Calculated properties

At the DFT (PBEsol) level, K3Fe4S6 in C2/m shows a volume of 20 Å³ per atom.

At the r2SCAN meta-GGA level, Ca6Nb2S11 in P-3 shows a volume of 28 Å³ per atom.

At the r2SCAN meta-GGA level, cesium lithium sulfide (CsLiS) in P2₁3 shows a volume of 27 Å³ per atom.

At the r2SCAN+U+rVV10 level, ZnInI₄Br in R3 shows a volume of 46 Å³ per atom.

According to r2SCAN+rVV10, CuMoCl4 in P-1 has a volume of 21 Å³ per atom.

At the r2SCAN meta-GGA level, nickel vanadium selenide (NiV₂Se₄) in C2/m shows a volume of 19 Å³ per atom. In experiments on NiV2Se4 (C2/m), the volume is 17.41 Å³/atom (diffraction).

At the r2SCAN+U level, potassium sodium molybdenum fluoride (KNaMo₂F₆) in I4/mmm shows a volume of 18 Å³ per atom.

According to r2SCAN meta-GGA, lithium lanthanum tin phosphide (LiLaSnP₂) in P2₁/m has a volume of 26 Å³ per atom.

At the r2SCAN meta-GGA level, the V-Os-Zn compound V₆OsZn in Pm-3 shows a volume of 13 Å³ per atom.

According to r2SCAN meta-GGA, cesium sodium bismuth chloride (Cs₂NaBiCl₆) in Fm-3m has a volume of 32 Å³ per atom. When it is measured, the volume is 31.87 Å³/atom (298 K, diffraction).

According to r2SCAN meta-GGA, Ti4P3 in I-43d has a volume of 15 Å³ per atom. When Ti4P3 (I-43d) is measured, the volume is 14.65 Å³/atom (diffraction).

At the DFT (PBEsol) level, the Ti-Pb-Bi compound Ti₆PbBi in Pm-3 shows a volume of 18 Å³ per atom.